Simulation summary

Compound, Space group, expt., Functional, Volume [Å³/atom]
Ga(OH)2Cl, P21/c, -, r2SCAN, 11.4
Ca₃Al₂Ge₃O₁₂, "Ia3̄d, #230", -, r2SCAN, 11.1
BiScO4, P2/c, -, r2SCAN, 12.6
Pt₈AlGe₆As, "Pm, #6", -, OFR2, 16.2
CaNi₅In, "R3̄m, #166", -, r2SCAN, 14.2
MgCrO4, C2/m, volume 12.47 Å³/atom (diffraction), r2SCAN, 12.3
NaLi₁₂Cu₅Sn₆, "P3m1, #156", -, r2SCAN, 16.1
GaNb₃O₉, "Pmc2₁, #26", -, HSE06, 12.0
AlB2-type lutetium diboride, -, volume 11.26 Å³/atom (diffraction), r2SCAN, 11.1
YMg5, P21/m, -, r2SCAN, 24.2
HgOS, "P1, #1", -, r2SCAN+rVV10, 19.2
InSnNb₂S₄, "P3m1, #156", -, r2SCAN, 21.4
Sc₂CoGa, "Fm3̄m, #225", -, r2SCAN, 17.4
VSbS₃, "R3̄, #148", -, r2SCAN+rVV10, 22.1
copper(I) oxide, "I4₁/amd, #141", Cu2O (Pn-3m): volume 12.96 Å³/atom (diffraction), r2SCAN, 11.6
NaRh₃O₆, "Pmm2, #25", -, r2SCAN, 13.2